{"compound": "Sr2Ir2AlSi", "space_group": "P4mm", "system": "-4.5% biaxial strain in the (001) plane, other dimensions held", "method": "TM", "calculated energy gap [eV]": 0.00}
{"compound": "ordered RbNaSe₀.₅Te₀.₅", "space_group": "P4mm, no. 99", "method": "TASK", "conduction-band effective mass [m₀]": 0.32}
{"compound": "ordered In₀.₆Ga₀.₄P₀.₄Sb₀.₆", "space_group": "R3m, no. 160", "method": "GAM", "heat of formation [eV/atom]": 0.02}
{"compound": "Si₅C", "space_group": "I-4m2, no. 119", "system": "under an applied pressure of 5 GPa", "method": "HSE", "calculated energy gap [eV]": 0.00}
{"compound": "MoRuAg", "space_group": "I4mm, no. 107", "method": "GGA-PBEsol", "DOS within ~0.2 eV of EF [states/eV per atom]": 0.757, "average Fermi velocity [10⁵ m/s]": 4.209}
{"compound": "SrScZn4", "space_group": "Pmmm", "system": "on the lattice of CaScZn4", "method": "r²SCAN", "remark": "without LO-TO splitting", "top zone-centre optical mode [cm⁻¹]": 244}
{"compound": "BaScSe2F", "space_group": "P4/mmm", "method": "HSE", "calculated minimum direct band gap [eV]": 2.098}
{"compound": "CaHgAsCl", "space_group": "R-3m", "method": "LDA+U", "V/N [A^3/atom]": 23.3}
{"compound": "In₃Al₃P₂As₄", "space_group": "P3m1, no. 156", "method": "B1WC", "V/N [A^3/atom]": 24.2}
{"compound": "Cs2ZnSi", "space_group": "Cmcm", "method": "r²SCAN", "V/N [A^3/atom]": 38.1}
{"compound": "YNiCu", "space_group": "P-6m2, no. 187", "method": "LDA", "V/N [A^3/atom]": 16.4}
{"compound": "TaPt₈", "space_group": "I4/mmm, no. 139", "method": "GFN1-xTB (tight binding)", "V/N [A^3/atom]": 16.6}
{"compound": "YVCu₂Te₄", "space_group": "P2/m, no. 10", "method": "r²SCAN", "DOS within ~0.2 eV of EF [states/eV per atom]": 0.518, "DOS spin polarization near EF [%]": 69.31, "maximum local spin moment [μB]": 2.510}
{"compound": "Cu2ZnSiSe2Te2", "space_group": "Fmm2", "method": "PET-OMat-S+D3(BJ) (machine-learned potential)", "V/N [A^3/atom]": 23.4}
{"compound": "SnPtO₄", "space_group": "P2/m, no. 10", "method": "r2SCAN-L", "hole effective mass mh* harmonically averaged over directions [m₀]": 1.938}
{"compound": "calcite-type magnesium carbonate", "method": "GLLB-SC", "calculated energy gap [eV]": 8.54}
{"compound": "PdNi2Al", "space_group": "P4/mmm", "system": "-0.5% uniaxial strain along [001]", "method": "HSE", "remark": "without LO-TO splitting", "top zone-centre optical mode [cm⁻¹]": 291}
{"compound": "cubic magnesium dioxide", "system": "-2% biaxial strain parallel to (001)", "lab value": "MgO2 (Pa-3): optical gap = 4.41 eV (nanostructure, UV-Vis absorption)", "method": "GW (G0W0@HSE06)", "calculated minimum direct band gap [eV]": 8.625}
{"compound": "Hf2Si", "space_group": "I4/mcm", "system": "+1.2% biaxial strain in the (001) plane", "method": "BEEF-vdW", "calculated energy gap [eV]": 0.00}
{"compound": "Hf₃NbAl₂C₂", "space_group": "P3m1, no. 156", "method": "GGA-PBEsol", "stiffness matrix element C33 [GPa]": 268.0, "stiffness matrix element C44 [GPa]": 119.9, "Hill-averaged Poisson ratio": 0.206, "longitudinal sound speed in the polycrystalline material [km/s]": 5.713, "vt (polycrystal) [km/s]": 3.477, "Debye temperature derived from elastic moduli [K]": 456.7}
{"compound": "PtPd₂Li", "space_group": "P4/mmm, no. 123", "method": "r2SCAN+rVV10", "V/N [A^3/atom]": 14.0}
{"compound": "ordered Ta₀.₅Nb₀.₅As₀.₅P₀.₅", "space_group": "Pc, no. 7", "method": "PET-OMAD-S (machine-learned potential)", "V/N [A^3/atom]": 16.3}
{"compound": "SnPbS₂", "space_group": "R-3m, no. 166", "method": "GGA-PBEsol", "remark": "without LO-TO splitting", "top zone-centre optical mode [cm⁻¹]": 227}
{"compound": "Ba2SeH2", "space_group": "P-3m1", "system": "at 4 GPa", "method": "HSE", "calculated minimum direct band gap [eV]": 3.068}
{"compound": "ordered MgS₀.₆Se₀.₄", "space_group": "I-4m2, no. 119", "method": "r²SCAN", "conduction-band effective mass [m₀]": 0.25}
{"compound": "Mn₃Ni", "space_group": "Pm-3m, no. 221", "method": "LAK", "remark": "doubtful: a missing or small moment may come from starting with too little spin, or none", "DOS within ~0.2 eV of EF [states/eV per atom]": 1.143}
{"compound": "ordered AgIn₀.₅Ga₀.₅Se₂", "space_group": "I-4, no. 82", "method": "PET-MAD-S 1.6 (machine-learned potential)", "heat of formation [eV/atom]": -0.54}
{"compound": "ordered GeTe₀.₅SSe₀.₅", "space_group": "Cm, no. 8", "method": "optB88-vdW", "remark": "doubtful: it includes the strain energy of another functional's geometry", "heat of formation [eV/atom]": -0.21}
{"compound": "BeZnSe₂", "space_group": "P-4m2, no. 115", "system": "-2% [001] uniaxial strain", "method": "HSE06+BSE", "RI at 589 nm (incl. excitons)": 2.739}
{"compound": "Ba₄Y₃LuO₁₀", "space_group": "Cm, no. 8", "method": "HSE", "calculated energy gap [eV]": 4.16}
{"compound": "KTlIn₂Cl₄", "space_group": "P2/m, no. 10", "method": "TASK", "remark": "doubtful", "hole effective mass mh* harmonically averaged over directions [m₀]": 0.511}
{"compound": "NaLaHfO₄", "space_group": "P4/nmm, no. 129", "method": "r²SCAN", "remark": "without LO-TO splitting", "top zone-centre optical mode [cm⁻¹]": 784}